How well do first-principles methods describe K2NiMo2O8 (Cmce)?

Volume
- measured: 16.80 Å³/atom (diffraction)
- calculated, r2SCAN+U: 16.85 Å³/atom